Simulation summary

According to MGGAC, a Fe_Li center (3-fold site) in Li2O in Pnma (1 in every 16 substituted) has a net spin magnetisation per cell of 3.002 Bohr magnetons and a highest spin magnetic moment among all atomic sites of 2.813 Bohr magnetons.
At the LDA level, the (100) facet of Pb4AsI5 in C2/m (9.6 Å thick layer) shows a surface energy γ of 0.13 J/m².
According to r2SCAN, Mg3HgSe4 in Cm has a hole conductivity effective mass (directional harmonic mean) of 0.342 m0.
At the PET-OMat-S (machine-learned potential) level, Ti2Si3C5 in Cm shows a mean atomic volume of 11.6 A^3/atom.
According to r2SCAN, the (11-20) facet of RuNi in P3m1 (6.6 Å thick layer) has a calculated band gap Eg of 0.00 eV.
At the DD-r²SCANH level, CsPH in P1 shows a calculated maximum bandgap in the neighbourhood of the Fermi energy of 3.878 eV and a calculated HOMO-LUMO energy gap ΔEHL of 3.878 eV.
According to HSE06, a Pd_Sn center in Sn2TiO4 in P42/mbc (1 in every 8 substituted) has a calculated maximum bandgap in the neighbourhood of the Fermi energy of 0.878 eV, a calculated HOMO-LUMO energy gap ΔEHL of 0.722 eV, a net spin magnetisation per cell of 0.000 Bohr magnetons and a highest spin magnetic moment among all atomic sites of 0.000 Bohr magnetons. As measured, undoped Sn2TiO4 (P42/mbc) has a band gap of 1.5 eV (powder, surface photovoltage spectroscopy).
According to r²SCAN0, a Sb_Ge center (site 2 of 2) in ordered Sn0.25Ge0.75O2 in C2 (1 in every 6 substituted) (remark: doubtful) has a calculated maximum bandgap in the neighbourhood of the Fermi energy of 2.581 eV.
At the PBEsol level, the (110) facet of MoRu2Al in P4/mmm (8.4 Å thick layer) shows a surface energy γ of 2.75 J/m².
According to MACE-MPA-0+D3(BJ) (machine-learned potential), Ba2ZnSn in Fm-3m has a compression modulus of 29 GPa.
At the PBEsol level, a Cu_V center in tetragonal LaVO4 (1 in every 6 substituted) (remark: doubtful: the moment doesn't fit the electron count, so bands are partly filled on this k-mesh) shows a calculated maximum bandgap in the neighbourhood of the Fermi energy of 1.976 eV and a calculated HOMO-LUMO energy gap ΔEHL of 0.000 eV. Experimentally, undoped LaVO4 (monoclinic monazite, P21/c) has a band gap of 3.5 eV (powder).
At the HSE06+D3(BJ) level, a F_O center (1-fold site) in BaH5O3Br in P4/nmm (1 in every 12 substituted) (remark: doubtful: it includes the strain energy of another functional's geometry) shows a substitution energy of 1.93 eV.
According to r²SCANh, a substitutional K impurity at the Ti site in tetragonal strontium titanate in I4/mcm (1 in 8) has a calculated maximum bandgap in the neighbourhood of the Fermi energy of 1.822 eV, a calculated HOMO-LUMO energy gap ΔEHL of 0.329 eV, a net spin magnetisation per cell of 3 Bohr magnetons and a highest spin magnetic moment among all atomic sites of 0.426 Bohr magnetons. Experiment gives SrTiO3 (perovskite, I4/mcm) a band gap of 3.25 eV (single crystal, 8 K, time-gated photoluminescence).
According to PBEsol, Mg4Rh2PtAu in R-3m has a mean atomic volume of 15.2 A^3/atom.
At the v2-sregTM level, the (100) facet of Pd3Au in I4/mmm (9.8 Å thick layer) shows a calculated band gap Eg of 0.00 eV.
According to LDA, the (100) facet of theta-Al2O3 in C2/m (11.5 Å thick layer) has an E_vac − E_VBM of 7.19 eV.